{"compound": "monoclinic ordered TiGe0.5Si1.5", "space_group": "P2/c", "system": "+1% biaxial strain in the (001) plane", "method": "DFT-PBEsol", "density of states within about 0.4 eV of the Fermi level [states/eV per atom]": 0.361, "energy relative to the unstrained cell [meV/atom]": 2.337, "mean in-plane stress, positive in tension [GPa]": 3.040}
{"compound": "orthorhombic Ir5Ni3Ge4", "space_group": "Pmm2", "system": "at 4 GPa", "method": "revPBE", "density of states within about 0.4 eV of the Fermi level [states/eV per atom]": 0.571}
{"compound": "tetragonal molybdenum dioxide", "space_group": "I41md", "method": "DFT-PBE", "density of states within about 0.4 eV of the Fermi level [states/eV per atom]": 0.283}
{"compound": "trigonal Pb2Si4CGe5", "space_group": "P3m1", "system": "at 6 GPa", "method": "DFT-r2SCAN", "density of states within about 0.4 eV of the Fermi level [states/eV per atom]": 0.333}
{"compound": "orthorhombic VNb2TaO8", "space_group": "Cmm2", "system": "-1.5% biaxial strain in the (001) plane, other dimensions held", "method": "DFT-r2SCAN", "density of states within about 0.4 eV of the Fermi level [states/eV per atom]": 0.301, "spin polarisation near the Fermi level [%]": 71.60, "largest spin moment on one atom [μB]": 2.255, "energy relative to the unstrained cell [meV/atom]": 8.788, "mean in-plane stress, positive in tension [GPa]": -7.980}
{"compound": "trigonal Sn2Si4C3Ge3", "space_group": "P3m1", "system": "+0.8% uniaxial strain along [1-100]", "method": "rev-vdW-DF2", "density of states within about 0.4 eV of the Fermi level [states/eV per atom]": 0.174, "energy relative to the unstrained cell [meV/atom]": 0.567, "uniaxial stress, positive in tension [GPa]": 1.261}
{"compound": "trigonal HfSiCSn", "space_group": "P3m1", "method": "DFT-r2SCAN", "density of states within about 0.4 eV of the Fermi level [states/eV per atom]": 0.451}
{"compound": "In", "space_group": "R-3m", "method": "PBE+D3(BJ)", "density of states within about 0.4 eV of the Fermi level [states/eV per atom]": 0.439}
{"compound": "SnSi4C", "space_group": "Cm", "system": "-2.25% biaxial strain in the (010) plane", "method": "DFT-PBEsol", "density of states within about 0.4 eV of the Fermi level [states/eV per atom]": 0.113}
{"compound": "orthorhombic LaPdFeGe2", "space_group": "F222", "system": "-1.6% biaxial strain in the (001) plane", "method": "DFT-PBE", "density of states within about 0.4 eV of the Fermi level [states/eV per atom]": 0.764, "largest spin moment on one atom [μB]": 2.124}
{"compound": "orthorhombic Hf3ReS8", "space_group": "Pmm2", "method": "DFT-PBE", "density of states within about 0.4 eV of the Fermi level [states/eV per atom]": 0.257}
{"compound": "monoclinic WMoS2Te2", "space_group": "Pm", "system": "+1.6% uniaxial strain along [010], other dimensions held", "method": "vdW-DF-cx", "density of states within about 0.4 eV of the Fermi level [states/eV per atom]": 0.325}
{"compound": "ZrNb4VN6", "space_group": "P3m1", "system": "on the lattice of RuNb4VN6", "method": "DFT-r2SCAN", "density of states within about 0.4 eV of the Fermi level [states/eV per atom]": 0.518}
{"compound": "hexagonal HfZr5N6", "space_group": "P-6m2", "method": "rSCAN", "density of states within about 0.4 eV of the Fermi level [states/eV per atom]": 0.253}
{"compound": "orthorhombic RuCoNi2Si8", "space_group": "Cmmm", "system": "+1.5% biaxial strain in the (001) plane", "method": "LDA (VWN)", "density of states within about 0.4 eV of the Fermi level [states/eV per atom]": 0.283}
{"compound": "trigonal ReSSe", "space_group": "P3m1", "method": "PBE+D3(BJ)", "density of states within about 0.4 eV of the Fermi level [states/eV per atom]": 0.728}
{"compound": "orthorhombic Pt4Ni2CuAgAl8", "space_group": "Imm2", "system": "+2% biaxial strain in the (001) plane", "method": "DFT-r2SCAN", "density of states within about 0.4 eV of the Fermi level [states/eV per atom]": 0.277}
{"compound": "hexagonal GaScBAs3", "space_group": "P63mc", "method": "DFT (LDA)", "density of states within about 0.4 eV of the Fermi level [states/eV per atom]": 0.471}
{"compound": "orthorhombic MnFePt2", "space_group": "Pmmm", "method": "DFT-PBE", "density of states within about 0.4 eV of the Fermi level [states/eV per atom]": 0.649, "largest spin moment on one atom [μB]": 3.337}
{"compound": "ZrTaNb4N6", "space_group": "C2/m", "system": "at 7.5 GPa", "method": "DFT-PBEsol", "density of states within about 0.4 eV of the Fermi level [states/eV per atom]": 0.318}
{"compound": "monoclinic WTi3O8", "space_group": "P2/m", "system": "+2.25% shear strain between [010] and [001]", "method": "vdW-DF-cx", "remark": "doubtful", "density of states within about 0.4 eV of the Fermi level [states/eV per atom]": 0.398}
{"compound": "CdNiS2", "space_group": "Fd-3m", "method": "DFT-PBE", "density of states within about 0.4 eV of the Fermi level [states/eV per atom]": 0.625}
{"compound": "monoclinic Mg10GeBi", "space_group": "C2", "system": "+1.6% biaxial strain in the (001) plane", "method": "DFT-r2SCAN", "density of states within about 0.4 eV of the Fermi level [states/eV per atom]": 0.413}
{"compound": "cubic nickel chromite", "space_group": "Fd-3m", "system": "-1.5% uniaxial strain along [001]", "experiment": "unstrained NiCr2O4 (Fddd): ordered moment = 1.83 μB (for Ni, 2 K, neutron powder diffraction)", "method": "BLYP", "density of states within about 0.4 eV of the Fermi level [states/eV per atom]": 0.482, "spin polarisation near the Fermi level [%]": 98.28, "largest spin moment on one atom [μB]": 2.629}